Computed values

* GaAlSb2 (P-4m2): r²SCAN density 4.84 g/cm³, energy above competing phases 3 meV/atom, cohesive energy 3.13 eV/atom
* LiFeGeO4 (#74): HSE net magnetic moment 0.71 μB/atom
* Ba8Mn8O21 (Pm): HSE volume 14.1 Å³/atom
* Ti2ON (#123): r²SCAN volume 9.6 Å³/atom
* V4O5 (#87): r²SCAN+U formation energy -2.34 eV/atom
* Fe2TeO6 (#60): r²SCAN+U largest atomic moment 3.99 μB, magnetisation 0.00 T, lead of parallel spins over the best other order -90.8 meV per magnetic atom; vs measured: Fe2TeO6 (P42/mnm): ordered moment 4.19 μB (powder, for Fe, 4.2 K, neutron diffraction)
* rock salt HgPo: derived from the RPA on a second structure type (on r²SCAN's orbitals) absolute RPA energy difference from the zinc-blende form 13 meV per atom
* ZnAl2O4 spinel: a learned potential, quasi-harmonic to first order, on a structure that the potential relaxed and DFT didn't thermal expansion along c at 300 K by a learned potential 5.3 10⁻⁶/K; vs measured: linear thermal expansion coefficient 8.7 10⁻⁶/K (spinel, listed for 800 °C)
* CaPo (Fm-3m): r²SCAN shear modulus 23 GPa, Young's modulus 57 GPa
* NaCl-type SiTe(100) slab: r²SCAN+rVV10 work function 4.09 eV
* Mn2ZnN (#63): PBEsol+DMFT at 600 K with a fixed double counting, paramagnetic paramagnet's gap by DMFT 0.0 eV, largest instantaneous local moment along one axis by DMFT 3.54 μB, lasting local moment by DMFT 3.28 μB
* SrCu2Sn2 (#12): r²SCAN shear modulus 34 GPa, Young's modulus 87 GPa
* ScTi2N3 (#71): r²SCAN+DMFT at 600 K, paramagnetic mass enhancement by DMFT 1.17, instantaneous local moment by DMFT 1.391 μB, lasting local moment by DMFT 0.08 μB, paramagnet's gap by DMFT 0.0 eV
* Y2Rh2Au (#65): the RPA on formation and cohesion (on r²SCAN's orbitals) cohesive energy by the RPA 5.35 eV per atom, formation energy by the RPA -0.727 eV per atom
* BiAlTeO6 (#149): HSE calculated band gap 3.88 eV
* ordered Ga0.5Al0.5As0.5P0.5(01-18) slab (#160): r²SCAN surface energy 0.87 J/m2